Simulation summary

At the HSE06 level, BaAgSeF (space group P4/nmm, #129) (+1% uniaxial strain along [100]) shows a c-axis lattice parameter of 9.461 Å, a D_calc of 6.268 g/cm^3, a ⟨dNN⟩ of 2.710 Å, a minimum distance from Ba to its nearest neighbors of 2.648 Å, a maximum first-shell bond length around barium of 2.663 Å and a mean ε_trans of -0.312 %.
According to r2SCAN, FrBiF6 (space group R-3, #148) has a c-axis lattice parameter of 8.347 Å, a D_calc of 5.764 g/cm^3 and a ⟨dNN⟩ of 2.152 Å.
Measurements on unstrained Cs2MgH4 (I4/mmm) find a = 4.326, c = 14.76 Å (X-ray and neutron powder diffraction at ambient conditions). According to r2SCAN, Cs2MgH4 (space group I4/mmm) (+2.4% biaxial strain in the (100) plane) has a c-axis lattice parameter of 15.20 Å, a D_calc of 3.446 g/cm^3, a ⟨dNN⟩ of 2.322 Å, a minimum distance from Mg to its nearest neighbors of 1.948 Å, a maximum first-shell bond length around magnesium of 2.198 Å and a lattice strain Δd/d0 of the (100) planes of -1.180 %.
According to HSE06, Li3YSc2S3Te3 (space group P31m, #157) (+1.6% biaxial strain in the (10-10) plane) has a c-axis lattice parameter of 7.001 Å, a D_calc of 3.723 g/cm^3, a ⟨dNN⟩ of 2.556 Å, a minimum distance from S to its nearest neighbors of 2.417 Å, a maximum first-shell bond length around sulfur of 2.748 Å and a lattice strain Δd/d0 of the (10-10) planes of -0.899 %.
According to PBEsol, Sc2RuPt (space group P4/mmm) (+3% biaxial strain in the (100) plane) has a c-axis lattice parameter of 6.487 Å, a D_calc of 9.352 g/cm^3, a ⟨dNN⟩ of 2.796 Å, a minimum distance from Sc to its nearest neighbors of 2.778 Å, a maximum first-shell bond length around scandium of 3.372 Å and a lattice strain Δd/d0 of the (100) planes of -1.899 %.
Experiment gives unstrained MgCN2 (R-3m) a = 3.273, c = 14.128 Å (powder X-ray diffraction). According to r2SCAN, magnesium cyanamide (MgCN2) (space group R-3m, #166) (+2% biaxial strain in the (11-20) plane) has a c-axis lattice parameter of 14.41 Å, a D_calc of 2.405 g/cm^3, a ⟨dNN⟩ of 1.474 Å, a minimum distance from Mg to its nearest neighbors of 2.207 Å, a maximum first-shell bond length around magnesium of 2.250 Å and a lattice strain Δd/d0 of the (11-20) planes of -1.224 %.
According to r2SCAN, MgZnO2 (space group R3m, #160) (+3.6% biaxial strain in the (10-10) plane) has a c-axis lattice parameter of 16.29 Å, a D_calc of 4.132 g/cm^3, a ⟨dNN⟩ of 1.988 Å, a minimum distance from O to its nearest neighbors of 1.974 Å, a maximum first-shell bond length around oxygen of 2.013 Å and a lattice strain Δd/d0 of the (10-10) planes of -3.630 %.
At the r2SCAN+D3(BJ) level, ZnTe (space group P-3m1) (remark: doubtful: two programs disagree under rev-vdW-DF2) shows a c-axis lattice parameter of 7.140 Å.